PdAu (Pm-3m) by r2SCAN => elastic constant C44 84.76 GPa, Poisson's ratio (Hill average) 0.406
α-quartz silica (P3$_2$21), pressurized to 6 GPa by GW (G0W0@PBE) => calculated smallest direct gap 9.409 eV; vs lab value: SiO2 (P42/mnm) at ambient pressure: optical gap = 8.75 eV (single crystal, 290 K, optical absorption threshold)
IrPtGeSi (Pm) by r2SCAN => volume 15 Å³/atom
ZrTaTi$_2$Si$_4$ (Pmm2), pressurized to 6 GPa by PBEsol => density of states within about 0.2 eV of the Fermi level 0.525 states/eV per atom
WSnTe$_4$ (P3m1) by optB88-vdW => density of states within about 0.2 eV of the Fermi level 0.651 states/eV per atom
NaVO2 (C2/m), +1.6% biaxial strain in the (100) plane by r2SCAN+rVV10 => volume 10 Å³/atom
Ca2TiSnO6 (Amm2) by HSE06 => calculated band gap 4.1 eV
Mg$_6$Zn$_2$CN (P4/mmm), +1.6% biaxial (100) strain at constant perpendicular cell length by PBE => mean distance to the nearest neighbour 2.359 Å, shortest distance from N to its first shell of neighbours 2.175 Å, longest distance from N to its first shell of neighbours 2.210 Å